We ran r²SCAN on the (001) surface of SmCo2Si2 (I4/mmm) (no spin) and found that its surface energy σ is 1.72 J/m^2.
Experimentally, Y3GaO6 (Cmc21) has a band gap of 5.49 eV (powder, UV-visible absorption). We ran TASK on Y3GaO6 (Cmc2_1) and found that its calculated bandgap energy is 5.63 eV.
We ran r2SCAN+rVV10 on a neutral silver vacancy (V_Ag) in AgZnGaSe3 (C222_1) and found that its change in total cell magnetization due to one vacancy is 0.00 μ_B.
When Cu2CdGeTeSe3 (Cm) is calculated with r²SCAN, the cell volume per atom is 24.4 Å³/atom.
We ran r²SCAN on the (20-21) face of LaPt3Al2 (P6/mmm) and found that its surface energy σ is 1.42 J/m^2.
We ran r2SCAN+U+rVV10 on the (100) face of spinel Ni2GeO4 and found that its ionization potential is 6.97 eV.
We ran the study of doping limits (r2SCAN+rVV10, against HSE06's band edges) on ZrSnF6 (P2/c) and found that its n-type doping limit below the CBM is 1.69 eV, its EF − EV at the p-type doping limit is 1.38 eV and its larger of the n-type and p-type doping limits is 1.69 eV.
When the (310) face of Sc3MgC (Pm-3m) is calculated with LDA, the surface energy σ is 1.54 J/m^2.
When Li3CaMnN3 (R-3) is calculated with r²SCAN, the formation energy is -0.81 eV atom⁻¹.
When hexagonal antiperovskite Ba3SbN is calculated with r2SCAN+rVV10, the volumetric mass density is 5.59 g/cm3, the decomposition energy (negative if stable) is -138 meV atom⁻¹ and the cohesive energy Ec is 3.99 eV atom⁻¹.
When Sr2Ti2O5 (P4/mmm) is calculated with r²SCAN, the calculated bandgap energy is 0.00 eV.
When AlGeSe3 (R-3) is calculated with r2SCAN+D4, the volumetric mass density is 4.80 g/cm3 and the decomposition energy (negative if stable) is 6 meV atom⁻¹.
When Ir8Ge8Cl (Cm) (spin-restricted) is calculated with r²SCAN, the cell volume per atom is 16.2 Å³/atom.
We ran derived from HSE06, and from the study of doping limits (r2SCAN, against HSE06's band edges) on MgZn2Se3 (Cc) and found that its doping-limit window width is 3.05 eV.
When the (101) surface of MnSi2 (P4/mmm) is calculated with r²SCAN, the surface energy σ is 1.63 J/m^2.
When the (130) face of MgPd2In3 (Cmcm) is calculated with r²SCAN, the surface energy σ is 1.00 J/m^2.